PBE+D3(BJ) gives a sheet of ZrSe2 [P63/mmc] (5 layers) a calculated band gap of 0.0 eV. As measured, ZrSe2 (P-3m1) has a band gap of 1.1 eV (film, doped, 1 layer, 300 K, ARPES).

PBE0 predicts that trigonal indium aluminum nitride (InAlN2) [#156] has a calculated band gap of 1.9 eV. In experiments on Al0.5In0.5N (alloy, wurtzite, P63mc), the optical gap is 2.56 eV (film, sputtered on sapphire, degenerate n-type 10^20-10^21 cm-3, Burstein-Moss shifted).

GGA-PBE gives the (100) face of tetragonal barium copper nickel arsenide (BaCuNiAs2) [#119] (8.4 Å slab) a calculated band gap of 0.0 eV.

HSE gives monoclinic Bi4I3Br [#8] a calculated band gap of 1.2 eV.

PBE0@PBE predicts that β-GaSe [P63/mmc] has a calculated band gap of 2.3 eV. Experimentally, it has a band gap of 2.01 eV (295 K, photoluminescence peak).

PW91 predicts that tetragonal intermetallic CaAg [#123] has a calculated band gap of 0.0 eV.

HSEsol predicts that a sheet of Sn3GeS4Se4 has a calculated band gap of 1.3 eV.

HSE06@PBE predicts that monoclinic ZnCdMg2S2O2 [#6] has a calculated band gap of 2.4 eV.

rSCAN predicts that a (11-20) film of SrGe2 (about 8 Å thick, with La for the outermost Sr) has a calculated band gap of 0.0 eV.

r²SCAN gives the (100) face of orthorhombic NiGe (8.1 Å slab) a calculated band gap of 0.0 eV.

B3LYP predicts that monoclinic Cs2H4AsPO8 [#6] has a calculated band gap of 6.1 eV.

LAK gives the (100) face of beta-AlGaO3 [#12] (5.9 Å slab) a calculated band gap of 3.7 eV. Experiment gives AlGaO3 (alloy, R-3c) a band gap of 6.45 eV (film, XPS energy-loss onset).

DFT-LDA gives the (100) face of matlockite (PbFCl) (8.1 Å slab) a calculated band gap of 3.7 eV. Experiment gives bulk PbFCl (P4/nmm) a band gap of 5.2 eV (single crystal, reflection spectroscopy).

DFT-LDA predicts that the (11-20) surface of TiSi3C4 [P3m1] (4.7 Å film) has a calculated band gap of 0.0 eV.

r²SCAN gives the (010) surface of Ta2O5 [Pmmn] (6.6 Å film) a calculated band gap of 2.4 eV. In the lab, Ta2O5 (phase not stated) shows a band gap of 4.0 eV (n-type).

r²SCAN predicts that trigonal FeLiSSe [#156] has a calculated band gap of 0.0 eV.

GGA-PBE gives the (010) face of monoclinic InSb3Se2Te4 [#8] (8.4 Å slab) a calculated band gap of 1.1 eV.

r2SCAN+rVV10 gives a two-dimensional (2D) nanosheet of ZrTeSe a calculated band gap of 0.0 eV.

GGA-PBE gives cubic gold niobium selenide (Au3NbSe4) [#215] a calculated band gap of 0.4 eV.

HSE06@PBE gives the (100) face of orthorhombic gallium aluminum nitride (GaAl2N3) [#36] (9.4 Å slab) a calculated band gap of 3.9 eV. Experimentally, GaAl2N3 (alloy, P63mc) has a band gap of 4.87 eV (film, optical transmittance and reflectance).

vdW-DF gives the (001) face of rock-salt MgO (10.6 Å slab) a calculated band gap of 3.7 eV. Experimentally, bulk MgO (rock-salt, Fm-3m) has a band gap of 7.8 eV (approximate).

r²SCAN gives the (010) face of orthorhombic cobalt nickel silicide (CoNiSi2) [#31] (15.5 Å slab) a calculated band gap of 0.0 eV.

GGA-PBEsol gives the (100) face of orthorhombic BiSbSe3 [#62] (17.4 Å slab) a calculated band gap of 0.9 eV.

GGA-PBEsol gives monoclinic palladium nickel tin germanide (Pd4Ni2Sn2Ge) [#6] a calculated band gap of 0.0 eV.